Simulation summary

LaFeAl₄ in Pmma, orthorhombic; r²SCAN; DOS near EF (about ±0.4 eV) 0.577 states/eV per atom
Ru₃Pt₅ in P4/mmm, tetragonal, (110) slab, slab thickness = 3.8 Å; r²SCAN; surface energy 2.3 J m⁻²
Sr₂Mn₂SnO₈ in C2/m, monoclinic; PET-OMat-S+D3(BJ) (machine-learned potential); bulk modulus B0 115 GPa
Hf₃SnS₈ in P2/m, monoclinic, sheet, 1L; HLE16; valence band maximum below the vacuum level 8.2 eV
TaMoS₄ in P-6m2, hexagonal, neutral Ta_{Mo} defect, supercell size: 24 atoms; SCAN; DOS near EF (about ±0.4 eV) 0.450 states/eV per atom
monazite-type BiPO4 in P21/c; DD-RSH-CAM; calculated width of the largest electronic gap close to EF 6.590 eV; calculated HOMO-LUMO gap 6.590 eV [experiment: band gap = 3.92 eV (powder, diffuse reflectance)]
K2ScTlCl6 in R3, Sr substituting for K (site 1 of 2), 1 in 8; HSE06 (remark: doubtful: it includes the strain energy of another functional's geometry); energy of substitution 0.2 eV
Sr₂Pt₃ZnGe₄ in P-4m2, tetragonal; PBEsol; DOS near EF (about ±0.4 eV) 0.425 states/eV per atom
In6N5As in Cm; HSE06; calculated HOMO-LUMO gap 0.029 eV
ordered Y₃Sc₀.₅In₀.₅N₄ in P2/m, monoclinic, neutral Scᵢ defect, supercell size: 32 atoms; HSE06; calculated width of the largest electronic gap close to EF 1.518 eV; calculated HOMO-LUMO gap 0.000 eV
GeTe₂ in I-42d, tetragonal, (110) slab, slab thickness = 8.2 Å; PBEsol; EA 4.1 eV
PdNi₂Ag₃In₉ in P3m1, trigonal, Zn_{Ag} defect (site 3 of 3), 1 in every 9 substituted; HSE06; DOS near EF (about ±0.4 eV) 0.249 states/eV per atom